Simulation summary

## Cs2CdCl2Br2 (I4/mmm)
DFT-LDA results
remark: without LO-TO splitting
maximum zone-center phonon frequency (no LO-TO splitting): 246 1/cm

## LuAlB2O6 (R-3)
r2SCAN meta-GGA results
remark: without LO-TO splitting
maximum zone-center phonon frequency (no LO-TO splitting): 1249 1/cm

## Pb5SnS5Se (P3m1), biaxial ε_∥ = +1.2%, (0001) plane
PET-MAD-S 1.6 (machine-learned potential) results
remark: without LO-TO splitting
maximum zone-center phonon frequency (no LO-TO splitting): 242 1/cm

## ordered In0.6Al0.4P0.6As0.4 (Imm2), biaxially strained by +2% in the (001) plane, cell otherwise fixed
HSE06 hybrid DFT results
remark: without LO-TO splitting
maximum zone-center phonon frequency (no LO-TO splitting): 402 1/cm

## Na2SrGeBr6 (R3)
HSE06 hybrid DFT results
remark: without LO-TO splitting
maximum zone-center phonon frequency (no LO-TO splitting): 164 1/cm

## Sr-Cu-Zn compound Sr2CuZn (R3m), at the lattice parameters of Ba2CuZn
r2SCAN+D3(BJ) results
remark: without LO-TO splitting
maximum zone-center phonon frequency (no LO-TO splitting): 141 1/cm

## strontium nickel arsenide SrNi2As2 (I4/mmm), biaxially strained by +3% in the (100) plane, cell otherwise fixed
r2SCAN meta-GGA results
remark: without LO-TO splitting
maximum zone-center phonon frequency (no LO-TO splitting): 237 1/cm

## A-type yttrium oxide (P-3m1), uniaxially strained by +0.75% along [1-100]
r2SCAN meta-GGA results
remark: without LO-TO splitting
maximum zone-center phonon frequency (no LO-TO splitting): 505 1/cm
observed: unstrained Y2O3 (Ia-3): highest zone-centre phonon = 592 cm⁻¹ (powder, Raman)

## rock-salt magnesium selenide (Fm-3m), pressurized to 3 GPa
GGA-PBEsol results
remark: without LO-TO splitting
maximum zone-center phonon frequency (no LO-TO splitting): 214 1/cm

## ordered Ga0.5Al0.5Se (P-6m2), at the lattice parameters of GaAlTe2
r2SCAN+D3(BJ) results
remark: without LO-TO splitting
maximum zone-center phonon frequency (no LO-TO splitting): 422 1/cm

## CV2 (P-3m1), uniaxially strained by +2.4% along [11-20]
r2SCAN meta-GGA results
remark: without LO-TO splitting
maximum zone-center phonon frequency (no LO-TO splitting): 730 1/cm

## tetragonal BaO2 (I4/mmm), -2% uniaxial strain along [100]
r2SCAN meta-GGA results
remark: without LO-TO splitting
maximum zone-center phonon frequency (no LO-TO splitting): 910 1/cm
observed: unstrained BaO2 (I4/mmm): highest zone-centre phonon = 843 cm⁻¹ (powder, Raman)

## hexagonal indium nitride, uniaxially strained by -0.8% along [11-20]
vdW-DF2 results
remark: without LO-TO splitting
maximum zone-center phonon frequency (no LO-TO splitting): 506 1/cm
observed: InN (F-43m): highest zone-centre phonon = 457 cm⁻¹ (film, Raman scattering)

## magnesium zinc sulfide Mg2ZnS3 (Cc)
GGA-PBEsol results
remark: without LO-TO splitting
maximum zone-center phonon frequency (no LO-TO splitting): 352 1/cm

## Pd-Ni-Sn compound PdNiSn4 (P4/mmm)
GGA-PBEsol results
remark: without LO-TO splitting
maximum zone-center phonon frequency (no LO-TO splitting): 173 1/cm

## Pd-In compound Pd3In (Pm-3m), uniaxially strained by -0.8% along [110]
HSE06 hybrid DFT results
remark: without LO-TO splitting
maximum zone-center phonon frequency (no LO-TO splitting): 196 1/cm

## tetradymite Bi2Te2S, uniaxially strained by -3% along [11-20]
r2SCAN+rVV10 results
remark: without LO-TO splitting
maximum zone-center phonon frequency (no LO-TO splitting): 207 1/cm

## Cd2SnO4 (cadmium stannate) (Pbam), sheared by +1.2% between the [001] and [010] axes
GGA-PBEsol results
remark: without LO-TO splitting
maximum zone-center phonon frequency (no LO-TO splitting): 588 1/cm

## hafnium gallium carbide Hf5Ga2C3 (R-3m), pressurized to 8 GPa
r2SCAN meta-GGA results
remark: without LO-TO splitting
maximum zone-center phonon frequency (no LO-TO splitting): 653 1/cm

## ordered Ga0.5Al0.5N (Pmm2)
GGA-PBEsol results
remark: without LO-TO splitting
maximum zone-center phonon frequency (no LO-TO splitting): 770 1/cm

## ordered TiS0.5Se1.25Te0.25 (P3m1)
rVV10 results
remark: without LO-TO splitting
maximum zone-center phonon frequency (no LO-TO splitting): 325 1/cm

## gallium aluminum nitride GaAl2N3 (P3m1), pressurized to 1.5 GPa
GGA-PBEsol results
remark: without LO-TO splitting
maximum zone-center phonon frequency (no LO-TO splitting): 780 1/cm

## BaGa2O4 (barium gallate) (I4_1/a)
r2SCAN meta-GGA results
remark: without LO-TO splitting
maximum zone-center phonon frequency (no LO-TO splitting): 669 1/cm

## hafnium zirconium oxide HfZr3O (Pm-3m)
GGA-PBEsol results
remark: without LO-TO splitting
maximum zone-center phonon frequency (no LO-TO splitting): 478 1/cm